Simulation summary

Q: What does HSE06 give for SrCaMgF<sub>6</sub> (#163)?
A: The high-frequency relative permittivity is 1.94, the real part of the refractive index is 1.39, the Δn is 0.018, the normal-incidence reflectivity from ε<sub>∞</sub> is 0.027 and the electronic part of the polarisability (α<sub>el</sub>) is 7.78 Å³ per formula unit.

Q: What does r²SCAN + spin-orbit coupling give for Mg6Sn2Si (Immm) (remark: The undoped crystal's own electrons and holes change the coefficient by 10 μV/K or more up to 10¹⁸ per cm³ at 300 K, up to 10¹⁹ at 600 K and up to 10²⁰ at 900 K, and the second set's often at heavier doping and lower temperature too. Those values, of which some even have their sign reversed, hang on the gap, and on giving electrons and holes the same relaxation time. r2SCAN usually makes a gap too narrow. HSE06 gives these bands a gap of 0.26 eV)?
A: The intrinsic Seebeck coefficient at 300 K is -115 μV K⁻¹, the intrinsic Seebeck coefficient at 600 K is -116 μV K⁻¹ and the intrinsic Seebeck coefficient at 900 K is -105 μV K⁻¹.

Q: What does r²SCAN + spin-orbit coupling give for n-type conduction in CsLaNb<sub>2</sub>O<sub>7</sub> (#123)?
A: The thermopower at 300 K for a doping level of 1e+18 cm⁻³ is -514 μV K⁻¹, the thermopower at 300 K for a doping level of 1e+19 cm⁻³ is -318 μV K⁻¹, the thermopower at 300 K for a doping level of 1e+20 cm⁻³ is -137 μV K⁻¹ and the thermopower at 300 K for a doping level of 1e+21 cm⁻³ is -21 μV K⁻¹.

Experimentally, LiGaO2 (Pna21) has a refractive index of 1.6925 (single crystal, at 2800 nm, least principal value) and a refractive index of 1.7311 (single crystal, at 620 nm, least principal value).
Q: What does r²SCAN give for LiGaO<sub>2</sub> (#33)?
A: The refractive index for polarisation parallel to the a-axis is 1.773, the refractive index for light polarized along the b axis is 1.742 and the refractive index for polarisation parallel to the c-axis is 1.772.

Q: What does HSE06 + spin-orbit coupling give for electrons in La5GaTe8 (I-4)?
A: The (PF/τ)_max (300 K) is 7.8 ×10¹⁰ W/(m K² s), the (PF/τ)_max (600 K) is 24 ×10¹⁰ W/(m K² s) and the (PF/τ)_max (900 K) is 40 ×10¹⁰ W/(m K² s).

Q: What does HSE06 + spin-orbit coupling give for NiRhAs (#129)?
A: The ratio of electrical conductivity to relaxation time at 300 K without doping is 260 ×10¹⁸ per Ω m s, the ratio of electrical conductivity to relaxation time at 600 K without doping is 260 ×10¹⁸ per Ω m s and the ratio of electrical conductivity to relaxation time at 900 K without doping is 260 ×10¹⁸ per Ω m s.

Task: estimate the r²SCAN result for Sc<sub>4</sub>As<sub>3</sub>S (#65).
Answer: electron-phonon resistivity at 300 K 17.0 μΩ·cm

Q: What does r²SCAN + spin-orbit coupling give for OsPS (#14) (remark: The undoped crystal's own electrons and holes change the coefficient by 10 μV/K or more up to 10¹⁹ per cm³ at 900 K, and the second set's often at heavier doping and lower temperature too. Those values hang on the gap, and on giving electrons and holes the same relaxation time. r2SCAN usually makes a gap too narrow. HSE06 gives these bands a gap of 1.56 eV)?
A: The intrinsic Seebeck coefficient at 600 K is 31 μV K⁻¹ and the intrinsic Seebeck coefficient at 900 K is 15 μV K⁻¹.

Q: What does r²SCAN+U give for SrCrP<sub>2</sub>O<sub>7</sub> (#14) (T = 600 K)?
A: The phonon thermal conductivity is 1.5 W/(m K), the isotopically pure lattice thermal conductivity is 1.5 W/(m K), the phonon thermal conductivity for a grain size of 100 nm is 1.4 W/(m K), the lattice thermal diffusivity α<sub>L</sub> is 0.53 mm²/s, the ρc_v is 2.79 MJ/(m³ K) and the heat-capacity-weighted anharmonic phonon linewidth as a percentage of frequency is 4.0.

Task: estimate the r²SCAN + spin-orbit coupling result for KCu2NbS4 (Ama2).
Answer: intrinsic thermopower at 900 K with a scattering rate proportional to the density of states 450 μV K⁻¹

Task: estimate the r²SCAN result for SrTaAsO<sub>6</sub> (#149).
Answer: largest linear electro-optic coefficient 4.03 pm/V, (n³r)_max 31.5 pm/V and maximum n³r/ε with ε along the applied field 2.14 pm/V

Q: What does r²SCAN+rVV10 give for Ge<sub>2</sub>SbS<sub>3</sub> (#11) (T = 600 K)?
A: The percentage ratio of third-order to harmonic forces under classical thermal sampling is 28, the percentage share of four-phonon interactions in the scattering of heat-conducting phonons is 21 and the off-diagonal contribution to lattice thermal conductivity in percent is 15.

Task: estimate the r²SCAN+rVV10 result for CrGeSe<sub>3</sub> (#148) (T = 300 K).
Answer: phonon thermal conductivity 14 W/(m K), isotopically pure lattice thermal conductivity 14 W/(m K), phonon thermal conductivity for a grain size of 100 nm 5.9 W/(m K), lattice thermal diffusivity α<sub>L</sub> 7.9 mm²/s, ρc_v 1.72 MJ/(m³ K) and heat-capacity-weighted anharmonic phonon linewidth as a percentage of frequency 0.67

Q: What does r²SCAN+U give for Bi<sub>2</sub>MgMnO<sub>6</sub> (#146) (T = 300 K)?
A: The phonon thermal conductivity is 3.8 W/(m K), the isotopically pure lattice thermal conductivity is 3.8 W/(m K), the phonon thermal conductivity for a grain size of 100 nm is 2.4 W/(m K), the lattice thermal diffusivity α<sub>L</sub> is 1.4 mm²/s, the ρc_v is 2.75 MJ/(m³ K) and the heat-capacity-weighted anharmonic phonon linewidth as a percentage of frequency is 3.7.

Q: What does r²SCAN+rVV10 give for CrSbS<sub>3</sub> (#62) (T = 300 K)?
A: The v<sub>median</sub> of heat carriers along the axis of largest κ is 2.0 km s⁻¹ and the κ-weighted median phonon lifetime for transport along the most conductive direction is 7.8 ps.

Task: estimate the r²SCAN+rVV10 result for PdO2 (R-3m).
Answer: centroid of the Pd-projected phonon DOS 267 cm-1 and centroid of the O-projected phonon DOS 502 cm-1

Q: What does r²SCAN+U give for SrZnMn(PO<sub>4</sub>)<sub>2</sub> (#2)?
A: The vibrational contribution to the free energy at 50 K is 82 meV atom⁻¹, the vibrational contribution to the free energy at 100 K is 81 meV atom⁻¹, the vibrational contribution to the free energy at 200 K is 71 meV atom⁻¹, the vibrational contribution to the free energy at 298 K is 55 meV atom⁻¹, the vibrational contribution to the free energy at 600 K is -28 meV atom⁻¹ and the vibrational contribution to the free energy at 1000 K is -189 meV atom⁻¹.

Q: What does HSE06 + spin-orbit coupling give for holes in InTe (R-3m)?
A: The thermopower at 600 K for a doping level of 1e+18 cm⁻³ is 450 μV K⁻¹, the thermopower at 600 K for a doping level of 1e+19 cm⁻³ is 258 μV K⁻¹ and the thermopower at 600 K for a doping level of 1e+20 cm⁻³ is 102 μV K⁻¹.

Task: estimate the r²SCAN result for CuGa<sub>5</sub>S<sub>8</sub> (#5) (remark: signs depend on the cell's orientation).
Answer: electronic contribution to the Pockels coefficient r<sub>12</sub> -1.69 pm/V, electronic contribution to the Pockels coefficient r<sub>32</sub> 1.67 pm/V, electronic contribution to the Pockels coefficient r<sub>43</sub> 1.65 pm/V, electronic contribution to the Pockels coefficient r<sub>61</sub> -1.70 pm/V, electronic contribution to the Pockels coefficient r<sub>63</sub> -0.54 pm/V and electronic contribution to the Pockels coefficient r<sub>22</sub> -0.55 pm/V

Q: What does r²SCAN + spin-orbit coupling give for n-type conduction in SrYAuTe<sub>3</sub> (#11) (remark: The undoped crystal's own electrons and holes change the coefficient by 10 μV/K or more up to 10¹⁸ per cm³ at 600 K and up to 10¹⁹ at 900 K, and the second set's often at heavier doping and lower temperature too. Those values hang on the gap, and on giving electrons and holes the same relaxation time. r2SCAN usually makes a gap too narrow. HSE06 gives these bands a gap of 0.79 eV)?
A: The thermopower at 900 K for a doping level of 1e+18 cm⁻³ is -142 μV K⁻¹, the thermopower at 900 K for a doping level of 1e+19 cm⁻³ is -312 μV K⁻¹ and the thermopower at 900 K for a doping level of 1e+20 cm⁻³ is -168 μV K⁻¹.

Q: What does HSE06 + spin-orbit coupling give for p-type transport in CuAlTeSe (#24)?
A: The thermopower at 600 K for a doping level of 1e+18 cm⁻³ is 600 μV K⁻¹, the thermopower at 600 K for a doping level of 1e+19 cm⁻³ is 405 μV K⁻¹, the thermopower at 600 K for a doping level of 1e+20 cm⁻³ is 227 μV K⁻¹ and the thermopower at 600 K for a doping level of 1e+21 cm⁻³ is 111 μV K⁻¹.

Q: What does HSE06 + spin-orbit coupling give for electrons in CuAsO3 (R-3)?
A: The thermopower at 300 K for a doping level of 1e+18 cm⁻³ is -322 μV K⁻¹, the thermopower at 300 K for a doping level of 1e+19 cm⁻³ is -141 μV K⁻¹ and the thermopower at 300 K for a doping level of 1e+20 cm⁻³ is -36 μV K⁻¹.

Measurements on RbCoF3 (Pm-3m) find an electronic permittivity of 2.18 (infrared reflectivity fit) and a refractive index of 1.504 (powder, at 589 nm, grain immersion).
Task: estimate the HSE06 result for perovskite RbCoF<sub>3</sub>.
Answer: high-frequency relative permittivity 2.37, real part of the refractive index 1.54, Δn 0.000, normal-incidence reflectivity from ε<sub>∞</sub> 0.045 and electronic part of the polarisability (α<sub>el</sub>) 5.24 Å³ per formula unit

Task: estimate the r²SCAN+U and HSE06 result for MgHfV<sub>2</sub>O<sub>6</sub> (#1) (remark: signs depend on the cell's orientation).
Answer: piezoelectric charge constant (d<sub>21</sub>) 1.2 pC/N, piezoelectric charge constant (d<sub>22</sub>) -1.3 pC/N, piezoelectric charge constant (d<sub>23</sub>) 0.3 pC/N, piezoelectric charge constant (d<sub>24</sub>) 4.0 pC/N, piezoelectric charge constant (d<sub>25</sub>) -1.5 pC/N and piezoelectric charge constant (d<sub>26</sub>) 2.4 pC/N